Computed values

According to HSE06, corrected for spin-orbit coupling, stibnite (antimony trisulfide) has a computed minimum vertical gap between the valence and conduction bands of 2.01 eV. Experiment gives it a smallest direct gap of 1.72 eV (single crystal, direct, optical absorption).
At the vdW-DF3-opt2 level, cotunnite (PbCl2) in Pnma shows a computed minimum vertical gap between the valence and conduction bands of 3.82 eV. In experiments on it, the band gap is 4.86 eV (probably a direct gap, at an unstated temperature, from optical spectra, on microcrystals embedded in NaCl).
According to PBE0, Na2CdSnS4 in C2 has a computed minimum vertical gap between the valence and conduction bands of 3.76 eV.
At the r2SCAN level, tetragonal LiYF₄ (YLF) in I4₁/a, No. 88 shows a computed minimum vertical gap between the valence and conduction bands of 8.96 eV. Experimentally, LiYF4 (I41/a) has a band gap of 10.0 eV (scheelite).
According to HISS, CsHoZnTe3 in Cmcm (on the r2SCAN+rVV10 structure) (remark: 4f levels left out) has a computed minimum vertical gap between the valence and conduction bands of 2.37 eV. In the lab, it shows a band gap of 2.12 eV (orthorhombic, approximate).
At the B3LYP level, orthorhombic ZnSeO₃ (zinc selenite) in Pbca, No. 61 shows a computed minimum vertical gap between the valence and conduction bands of 5.97 eV.
At the optB86b-vdW level, cubic rubidium borohydride in F-43m, No. 216 shows a computed minimum vertical gap between the valence and conduction bands of 6.03 eV.
At the HSEsol level, Na7Co2O6 in C2/c shows a computed minimum vertical gap between the valence and conduction bands of 2.29 eV.
According to HSEsol, orthorhombic PbB₄O₇ (lead tetraborate) in Pmn2₁, No. 31 has a computed minimum vertical gap between the valence and conduction bands of 6.23 eV.
According to HSEsol, orthorhombic VMg₂BiO₆ in Pnma, No. 62 has a computed minimum vertical gap between the valence and conduction bands of 4.60 eV.
At the vdW-DF2 level, tetragonal CdMoTeO₆ (cadmium telluromolybdate) in P-42₁m, No. 113 shows a computed minimum vertical gap between the valence and conduction bands of 3.17 eV. Experimentally, CdMoTeO6 (P-421m) has a band gap of 3.59 eV (tetragonal).
According to LC-ωPBE, orthorhombic perovskite strontium plumbate (at the r2SCAN geometry) has a computed minimum vertical gap between the valence and conduction bands of 5.83 eV. Experiment gives SrPbO3 (Pnma) a band gap of 1.76 eV (optical).
According to HISS, vacancy-ordered double perovskite rubidium hexabromostannate in Fm-3m, No. 225 (r2SCAN+rVV10 optimized structure) has a computed minimum vertical gap between the valence and conduction bands of 2.68 eV.
According to QSGW with the vertex, tetragonal Sn₂RbBr₅ in I4/mcm, No. 140 (r2SCAN+rVV10 optimized structure) has a computed minimum vertical gap between the valence and conduction bands of 4.62 eV. Experimentally, it has an optical gap of 3.2 eV (powder, optical spectroscopy).
At the PBE+D3 level, alpha-manganese sulfate (remark: D3 may have made this false) shows a computed minimum vertical gap between the valence and conduction bands of 2.41 eV.
At the revPBE+D3 level, berndtite (tin disulfide) in P-3m1, No. 164 shows a computed minimum vertical gap between the valence and conduction bands of 1.66 eV. Experimentally, it has a smallest direct gap of 2.88 eV (CdI2 type, single crystal, forbidden direct transitions, optical absorption).
According to PBE0, tetragonal HgIn₂Se₄ (mercury indium selenide) in I-4, No. 82 has a computed minimum vertical gap between the valence and conduction bands of 2.09 eV. In the lab, it shows a band gap of 1.45 eV.
At the HSE06 level, Cs2ZnGe3S8 in P21/c (on the r2SCAN+rVV10 structure) (remark: it relaxed far from the starting structure) shows a computed minimum vertical gap between the valence and conduction bands of 3.27 eV.
At the PBE0 level, Cs2HgSe2 in Pbam shows a computed minimum vertical gap between the valence and conduction bands of 3.49 eV. Measurements on Cs2HgSe2 (Pbam) find an optical gap of 3.0 eV (at an unstated temperature, by diffuse reflectance, on a powder).
At the r2SCAN level, ferruccite (NaBF4) in Cmcm shows a computed minimum vertical gap between the valence and conduction bands of 9.43 eV.
At the r²SCAN+D4 level, spinel cadmium chromium selenide shows a computed minimum vertical gap between the valence and conduction bands of 1.05 eV. In the lab, it shows a band gap of 1.16 eV (20 K).
According to HSE06+D3, tetragonal spinel zinc manganite has a computed minimum vertical gap between the valence and conduction bands of 3.14 eV. In experiments on it, the band gap is 1.7 eV (spinel, p-type).
According to HSE06, hexagonal Ba₄Ge₃S₉Cl₂ in P6₃, No. 173 (r2SCAN+rVV10 optimized structure) has a computed minimum vertical gap between the valence and conduction bands of 3.82 eV. Experimentally, Ba4Ge3S9Cl2 (P63) has a band gap of 2.91 eV (hexagonal).
At the HSEsol level, half-Heusler titanium cobalt antimonide in F-43m, No. 216 shows a computed minimum vertical gap between the valence and conduction bands of 2.51 eV.